First-principles data

crystal	space group	functional	remark	result	lab value
CaS	#194	r2SCAN	-	formation energy -2.37 eV/atom	CaS (cubic, Fm-3m): formation enthalpy = -482 kJ/mol
AsClF3Tl	#2	r2SCAN	-	electrons per atom (filled shells, As 4p) 1.4; band centre from the valence band top (filled shells, As 4p) -4.77 eV; electrons per atom (filled shells, Cl 3p) 5.5; band centre from the valence band top (filled shells, Cl 3p) -1.03 eV; electrons per atom (filled shells, F 2p) 5.5; band centre from the valence band top (filled shells, F 2p) -4.50 eV	-
Co2Ge2PdPt	#99	HSE06	-	computed band gap 0.00 eV	-
Ga4Si2Sr3	#12	r2SCAN	-	interband ε2 (0.5 eV) 16; interband ε2 (0.75 eV) 8.8; interband ε2 (1 eV) 9.1; interband ε2 (1.25 eV) 8.0; interband ε2 (1.5 eV) 7.6; interband ε2 (2 eV) 15	-
MgSb5Sc4	#71	r2SCAN+rVV10	-	plasma frequency 2.57 eV; rms Fermi velocity 4.82 ×10⁵ m/s; resistivity times mean free path 40.1 ×10⁻¹⁶ Ω m²; lowest plasma frequency 1.94 eV; highest plasma frequency 3.12 eV; resistivity times mean free path along best axis 27.3 ×10⁻¹⁶ Ω m²	-
In4LaRh2Sr	#38	r2SCAN	-	volume 23.5 Å³/atom	-
C2H4N4O3S	P21/c	r2SCAN+rVV10	-	energy above hull 451 meV/atom; cohesive energy 4.18 eV/atom; density 1.90 g/cm³	-
Zr3Bi2Sb	Cmcm	r2SCAN+rVV10	-	wavelength (dip in reflectance) 440 nm; reflectance (dip in reflectance) 45 %	-
CoPd5As	P4/mmm	r2SCAN	-	magnetisation 0.31 T; spin polarisation at Fermi level 7 %	-
CdNiO6Te2	#1	r2SCAN+U	-	mean electron effective mass 2.30 m_e	-
BaSr3Al8	P3m1	r2SCAN	-	interband ε2 (0.5 eV) 84; interband ε2 (0.75 eV) 57; interband ε2 (1 eV) 36; interband ε2 (1.25 eV) 28; interband ε2 (1.5 eV) 20; interband ε2 (2 eV) 15	-
CaLa2Ir9	R-3m	r2SCAN	-	electrons per atom (filled shells, La 5d) 2.3; band centre from the Fermi level (filled shells, La 5d) -2.82 eV; electrons per atom (filled shells, La 4f) 0.2; band centre from the Fermi level (filled shells, La 4f) -1.81 eV; electrons per atom (filled shells, Ir 5d) 7.9; band centre from the Fermi level (filled shells, Ir 5d) -2.97 eV	-
O4Rb4Sn	#2	r2SCAN	-	electrons per atom (filled shells, Rb 4p) 6.0; band centre from the valence band top (filled shells, Rb 4p) -9.79 eV; electrons per atom (filled shells, Sn 5s) 0.9; band centre from the valence band top (filled shells, Sn 5s) -7.00 eV; electrons per atom (filled shells, Sn 5p) 1.1; band centre from the valence band top (filled shells, Sn 5p) -2.01 eV	-
BaMg3Pt	#221	r2SCAN	-	log moment slope with log volume 0.62; hydrostatic bulk modulus 45.2 GPa	-
Ru3W	#25	r2SCAN	-	width of hyperbolic range 0.00 eV; mean interband ε2 from 800 to 2500 nm 59	-
GeTeZr	#129	r2SCAN	-	quadrupole coupling size (Ge) 78.8 MHz; highest NQR line (Ge) 13.1 MHz; field gradient Vzz (Te) -4.75 ×10²¹ V/m²; field gradient's asymmetry (Te) 0.00	-
La3AuZn3	Imm2	r2SCAN	-	absorption of a small sphere in water (400 to 700 nm) 27 μm²/μm³; absorption of a small sphere in water (700 to 1350 nm) 4.2 μm²/μm³	-
Ac2LiO6Ru	#14	r2SCAN	-	electrons per atom (filled shells, Ac 6d) 1.0; band centre from the valence band top (filled shells, Ac 6d) -3.15 eV; electrons per atom (filled shells, Ac 5f) 0.4; band centre from the valence band top (filled shells, Ac 5f) -2.73 eV; electrons per atom (filled shells, Ru 4d) 5.5; band centre from the valence band top (filled shells, Ru 4d) -4.20 eV	-
Y3RuZn2	Cmmm	r2SCAN	-	mean Bader charge (Y) 1.50 e; mean Bader charge (Ru) -2.04 e; mean Bader charge (Zn) -1.23 e	-
CsGdS2	#194	HSE06	-	computed band gap 3.12 eV	-
SnH5C2PO3	#9	r2SCAN+rVV10	-	electrons per atom (filled shells, C 2p) 3.4; band centre from the valence band top (filled shells, C 2p) -4.40 eV; electrons per atom (filled shells, P 3p) 1.3; band centre from the valence band top (filled shells, P 3p) -5.60 eV; electrons per atom (filled shells, O 2p) 5.0; band centre from the valence band top (filled shells, O 2p) -3.50 eV	-
AgCaLaS3	#63	r2SCAN shifted to the HSE06 gap	-	onset of direct absorption at 1 per μm 3.03 eV; computed onset above band gap 0.40 eV; onset of direct absorption at 10 per μm 3.67 eV; direct absorption at 589 nm 0.00 per μm; efficiency of an ideal solar cell 0.5 μm thick by direct absorption 4.2 %	-
C17H13FN2OS	#2	r2SCAN+rVV10	-	electron density of states mass 5.8 m_e; effective density of conduction states at 300 K 3.5e+20 per cm³; distance to the next conduction band 0.35 eV; hole mass 4.2 m_e; hole density of states mass 4.9 m_e; effective density of valence states at 300 K 2.7e+20 per cm³	-
AlTe	#160	r2SCAN+rVV10	-	electron mass (in the ab plane) 0.33 m_e; electron mass (along c) 0.51 m_e	-
Cl6Ga4H	#31	HSE06	-	computed band gap 4.27 eV	-
Ag5La3Zn6	#71	r2SCAN	-	resistivity times mean free path along worst axis 25.0 ×10⁻¹⁶ Ω m²	-
Ba4Zr3S10	I4/mmm	GW (G₀W₀@r2SCAN)	-	computed least direct gap 1.88 eV; quasiparticle weight at valence top 0.74; quasiparticle weight at conduction bottom 0.77; computed band gap with spin-orbit coupling 1.51 eV; computed least direct gap with spin-orbit coupling 1.83 eV	-
CaSb2	#11	r2SCAN+rVV10	metallic, and in good metals electrons carry most of the heat	electronic thermal conductivity by Wiedemann Franz at 300 K (r2SCAN) 4.4 W/(m K); bulk over shear modulus 1.69; longitudinal sound speed 3.51 km/s; transverse sound speed 2.02 km/s; mean sound speed 2.25 km/s; Debye temperature 218 K; minimum lattice thermal conductivity 0.45 W/(m K)	Debye temperature = 231.3 K (monoclinic, single crystal, calorimetric, specific heat)
Al8CuSc2	#123	r2SCAN	-	shear modulus 60.7 GPa; Young's modulus 150 GPa; Poisson ratio 0.24; density 3.33 g/cm³; hydrostatic bulk modulus 94.6 GPa; universal anisotropy index 0.20	-
MnN2Ra	#64	r2SCAN	-	net magnetic moment 0.00 μB/atom	-
BaSbSc	#129	r2SCAN+rVV10	-	interband ε2 (0.5 eV) 19; interband ε2 (0.75 eV) 15; interband ε2 (1 eV) 13; interband ε2 (1.25 eV) 9.0; interband ε2 (1.5 eV) 6.0; interband ε2 (2 eV) 6.1	-
Al3Co2Si	#227	r2SCAN	-	states at the Fermi level 0.24 per eV per atom	-